First-principles data

fluorite-type CoSi$_{2}$ / GFN1-xTB (tight binding) / V/N: 14 A^3/atom; vs measured: volume = 12.87 Å³/atom (diffraction)